Computed values

Cu3Co9O16 (C222)
functional: r2SCAN+U
enthalpy of formation: -1.2 eV per atom

Cu3Si (P6_3/mmc, #194)
functional: r2SCAN
enthalpy of formation: -0.1 eV per atom
experimental value: Cu3Si (phase not stated): formation enthalpy = -13.6 kJ/mol

ClHg27S26 (F-43m, #216)
functional: HSEsol
enthalpy of formation: -0.3 eV per atom

KYP2O7 (C2/c)
functional: r2SCAN
enthalpy of formation: -2.9 eV per atom

B3NiRh3 (Pnma, #62)
functional: r2SCAN
enthalpy of formation: -0.3 eV per atom

As2Ba2Cd (Ibam, #72)
functional: r2SCAN+rVV10
enthalpy of formation: -1.1 eV per atom

O5SiV2 (P-1, #2)
functional: r2SCANh
enthalpy of formation: -2.9 eV per atom

MnPt11Ge24 (P2/m)
functional: r2SCAN
enthalpy of formation: -0.3 eV per atom

Mo3O10Rb2 (C2/c, #15)
functional: r2SCAN
enthalpy of formation: -2.2 eV per atom

SrRh2Ga2 (Fddd)
functional: r2SCAN
enthalpy of formation: -0.8 eV per atom

Sb2TeS2 (R3m)
functional: r2SCAN+rVV10
enthalpy of formation: -0.2 eV per atom

AlC3Ho3 (Pmma, #51)
functional: r2SCAN+D4
enthalpy of formation: -0.6 eV per atom

MoTe2 (P-6m2, #187)
functional: rev-vdW-DF2
enthalpy of formation: -0.2 eV per atom
experimental value: MoTe2 (P21/m): formation enthalpy = -84 kJ/mol (powder, 298.15 K, quoted from O'Hare and Hope)

monoclinic tridymite (SiO2) (Cc)
functional: r2SCAN
enthalpy of formation: -3.0 eV per atom
experimental value: SiO2 (low quartz (α), P3121): formation enthalpy = -910.7 kJ/mol (298 K)

AlFe4Si3 (P4/mmm, #123)
functional: PBEsol
enthalpy of formation: -0.6 eV per atom

KFeO2 (Immm)
functional: r2SCAN+U
enthalpy of formation: -1.7 eV per atom
experimental value: KFeO2 (Pbca): formation enthalpy = -691 kJ/mol (298 K, thermochemical tables)

Ta2Nb (P-3m1)
functional: r2SCAN
enthalpy of formation: 0.0 eV per atom

CeFeGe3 (I4mm)
functional: r2SCAN
enthalpy of formation: -0.4 eV per atom

Bi2OSe2 (P4/nmm)
functional: vdW-DF3-opt2
enthalpy of formation: -0.7 eV per atom

Ge4Ni3Pd (P2_1/m, #11)
functional: r2SCAN
enthalpy of formation: -0.3 eV per atom

GaO4Ru (I4_1md, #109)
functional: r2SCAN
enthalpy of formation: -1.5 eV per atom

Cd3Cu2P10 (R3m, #160)
functional: r2SCAN+rVV10
enthalpy of formation: -0.2 eV per atom

Bi2InTe4 (R-3m, #166)
functional: r2SCAN+rVV10
enthalpy of formation: -0.3 eV per atom

Ag2AlCdTe4 (I-42m, #121), no spin
functional: r2SCAN+rVV10
enthalpy of formation: -0.3 eV per atom

Ga2MgSe4 (R-3m, #166)
functional: rev-vdW-DF2
enthalpy of formation: -0.8 eV per atom

Ga5S21Y9 (P6_3, #173)
functional: r2SCAN
enthalpy of formation: -1.8 eV per atom

orthorhombic CaGeO3 perovskite
functional: r2SCAN
enthalpy of formation: -2.5 eV per atom
experimental value: CaGeO3 (P-1): formation enthalpy = -1280 kJ/mol (298 K, thermochemical tables)

BiN9 (P-1, #2)
functional: r2SCAN+rVV10
enthalpy of formation: 0.5 eV per atom

HgSnF6 (R-3)
functional: r2SCAN+rVV10
enthalpy of formation: -2.3 eV per atom

S4ScTa2 (Imm2, #44)
functional: r2SCAN
enthalpy of formation: -1.5 eV per atom

AsMnSe4 (C2/m, #12)
functional: r2SCAN+rVV10
enthalpy of formation: -0.4 eV per atom

Cd2Nb2O7 (Fd-3m)
functional: r2SCAN
enthalpy of formation: -2.4 eV per atom